Calculated properties

rock-salt GaN (Fm-3m, No. 225) by WC → mean atomic volume 9.5 A^3/atom; vs experiment: GaN (P63mc): volume = 11.52 Å³/atom (diffraction)
hexagonal TaFePt (P-62m, No. 189) by GGA-PBE → mean atomic volume 15.2 A^3/atom